Fe13Sn2Ge (P4/mmm, tetragonal); GGA-PBEsol; DOS within ~0.4 eV of E_F: 0.906 states/eV per atom; spin polarization ratio near the Fermi energy: -22.00 %; max. atomic spin moment m_s: 2.540 Bohr magnetons; enthalpy of mixing ΔH_mix from the Pm-3m end members Fe13Ge3 and Fe13Sn3: 8.794 meV atom⁻¹
Zr2GaC (R3m, rhombohedral), (11-20) surface, 8.2 Å film; PET-OMat-S (machine-learned potential); surface energy σ: 1.69 J m⁻²
Ru3Pt3Ag4Cu4 (P-1, triclinic); SevenNet-l3i5 (machine-learned potential); arithmetic mean of the Voigt and Reuss shear moduli: 39.27 GPa; E_VRH: 108.4 GPa; highest Γ-point phonon frequency of the simulation cell: 223.7 cm⁻¹; enthalpy of mixing ΔH_mix from the C2/m end members Pt3Ag2Cu2 and Ru3Ag2Cu2: 7.154 meV atom⁻¹; polycrystalline Poisson's ratio ν (Hill average): 0.380; speed of sound (longitudinal, polycrystalline): 4.052 km s⁻¹
Au6AgIn2 (P42/mnm), (100) surface, 17.8 Å film; PET-OMAD-S (machine-learned potential); surface energy σ: 1.02 J m⁻²
MgMnSn4 (Fmmm), Cu substituting for Mn, 1 in 4; r²SCAN (remark: doubtful); energy of substitution: 0.57 eV
BaIrSbO6 (P312, trigonal), (11-20) surface, 5.3 Å film; r²SCAN; net magnetic moment μ: 0.00 μB/atom
ZrTi2Mn (P4/mmm, tetragonal), (110) surface, 6.4 Å film; GGA-PBEsol; computed energy gap: 0.00 eV
BaPb2C2O6F2 (R-3m, rhombohedral), In atom occupying a Pb lattice site, 1 in 8; HSE06+D3(BJ); computed largest gap near E_F: 1.986 eV; computed E_LUMO − E_HOMO: 1.721 eV; net spin magnetization integrated over the cell: 1 Bohr magnetons
KGeVCl6 (P312, trigonal), (11-20) surface, 13.0 Å film; PET-OMat-S (machine-learned potential); surface energy σ: 0.10 J m⁻²
L12 CrPt3, Pd atom occupying a Pt lattice site, 1 in 24; r²SCAN; DOS within ~0.4 eV of E_F: 1.112 states/eV per atom; spin polarization ratio near the Fermi energy: 48.58 %; net spin magnetization integrated over the cell: 23.57 Bohr magnetons; max. atomic spin moment m_s: 3.152 Bohr magnetons
TaMoSiC3 (P3m1), N substituting for C (next to 3 Mo and 1 Ta), 1 in 12; PET-OMat-S (machine-learned potential); energy of substitution: -1.42 eV
Mg2SnSiAs4 (I-4); HISS; computed energy gap: 2.21 eV
ordered Sn0.5Ge0.5 (R3m, rhombohedral), neutral Ge vacancy (site 3 of 7), 42-atom cell, Ge-rich; PET-OMAD-S (machine-learned potential); formation energy E_f: 1.32 eV
TaIrSi (Pnma, orthorhombic), neutral C interstitial, 24-atom cell, from the pure elements; r²SCAN; formation energy E_f: 2.11 eV
Mn2IrSi (F-43m); GGA-PBEsol; lowest zone-center optical phonon frequency (negative if imaginary): 203.2 cm⁻¹
RhNiSi4 (R-3m, rhombohedral), (11-20) surface, 3.9 Å film; HSE; computed energy gap: 0.00 eV
ScHCl (R-3m), W substituting for Sc, 1 in 8; PET-OMAD-S (machine-learned potential) (remark: doubtful: it includes the strain energy of another functional's geometry); energy of substitution: 4.95 eV
CuMoO4-III, Re atom occupying a Cu lattice site, 1 in 4; GGA-PBEsol (remark: not the ground state; doubtful); energy of substitution: -2.08 eV
YPd5Ga (P4/mmm, tetragonal), Al atom occupying a Ga lattice site, 1 in 4; r²SCAN; DOS within ~0.4 eV of E_F: 0.351 states/eV per atom
MgAl2TiO6 (R3, rhombohedral), H atom occupying an O lattice site (site 1 of 2), 1 in 24; r²SCAN; net spin magnetization integrated over the cell: 1 Bohr magnetons; max. atomic spin moment m_s: 0.682 Bohr magnetons
ordered W0.5Mo0.5Rh (I4/mmm, tetragonal), neutral Mo-on-W antisite, 32-atom cell; r²SCAN; DOS within ~0.4 eV of E_F: 0.563 states/eV per atom
Cd2Zn4S2TeSe3 (Cm, monoclinic); PET-MAD-S 1.6 (machine-learned potential); volume per atom: 24.5 Å³/atom
SnPbTi2O6 (I4mm); PBEsol+U (remark: doubtful: it relaxed to a cell whose proportions differ from the given one's by over 8%); m_e*: 1.01 mₑ
Ta4NiAl (P4/mcc, tetragonal), neutral Ta vacancy, 24-atom cell, from the pure elements; PET-OMat-S (machine-learned potential); formation energy E_f: 3.15 eV
TaCoNiAl (F-43m, cubic), (110) surface, 6.3 Å film; DFT-LDA; DOS within ~0.2 eV of E_F: 0.706 states/eV per atom
orthorhombic RuB2, (100) surface, 5.7 Å film; GAM; WF: 4.93 eV
ZrO2 (C2/m), (010) surface, 7.4 Å film; HISS+SOC; computed smallest valence-to-conduction band gap at the same k-point: 5.912 eV [observed: bulk ZrO2 (monoclinic, P21/c): smallest direct gap = 5.3 eV (electron energy loss spectroscopy)]
TiPtCuAl (F-43m, cubic), neutral Al-on-Pt antisite, 32-atom cell, from the pure elements; r²SCAN; formation energy E_f: 2.44 eV
MgRh2Ni (I-4m2, tetragonal), neutral Rh vacancy (site 2 of 2), 32-atom cell, from the pure elements; GGA-PBEsol; formation energy E_f: 1.35 eV
CdIn2O4 (I41/amd), Y substituting for Cd, 1 in 4; GGA-PBEsol; computed largest gap near E_F: 1.061 eV; computed E_LUMO − E_HOMO: 0.000 eV
LaRu2SiAs (I4mm, tetragonal), (100) surface, 6.3 Å film; HSE; DOS within ~0.2 eV of E_F: 0.502 states/eV per atom
Ru2Cu7Al3 (P3m1), neutral Cu vacancy (next to 4 Al, 7 Cu and 3 Ru), 36-atom cell, from the pure elements; GGA-PBEsol; formation energy E_f: 0.43 eV